DFT results

## ThV$_{26}$ (211) (Im$\bar{3}$m)
DFT-r2SCAN results
surface energy σ: 2.41 J/m2

## WC-type MoN (P$\bar{6}$m2)
DFT-r2SCAN results
volume: 10.1 A^3/atom
observed: MoN (P63mc): volume 10.01 Å³/atom (diffraction)

## Ba$_4$Bi$_5$As$_2$ (112) (P2/m)
r2SCAN+rVV10 results
vacuum work function: 3.47 eV

## NiTi$_2$O$_6$ (P4$_2$/mnm)
r2SCAN+U results
modulus of elasticity in shear: 109 GPa
modulus of elasticity: 283 GPa

## ScCo2Sb (Fm-3m)
DFT-r2SCAN results
modulus of elasticity in shear: 80 GPa
modulus of elasticity: 203 GPa

## Y$_7$Pd$_2$Au (Cmc2$_1$)
BEEF-vdW results
mass per unit volume: 6.20 g/cm³
total density of states (TDOS) at E$_F$: 1.23 per eV per atom

## CaGe2O5 (C2/c)
DFT-HSE06 results
calculated VBM–CBM gap: 4.35 eV

## Al$_3$V$_3$O$_8$ (R3m)
DFT-r2SCAN results
calculated smallest direct band-gap energy E$_g$,dir: 0.14 eV

## Ni$_2$Te (P$\bar{3}$m1)
DFT-r2SCAN results
modulus of elasticity in shear: 16 GPa
modulus of elasticity: 42 GPa

## Ba3SiO (Pnma), (100) surface
r2SCAN+rVV10 results
IP: 1.78 eV

## BaHgPF (P4/nmm)
r2SCAN+rVV10 results
mass per unit volume: 7.31 g/cm³
cohesive energy of the solid: 3.74 eV per atom
total density of states (TDOS) at E$_F$: 0.051 per eV per atom

## Ni5Si3 (Pmmn)
DFT-r2SCAN results
net spin moment: 0.00 μB per atom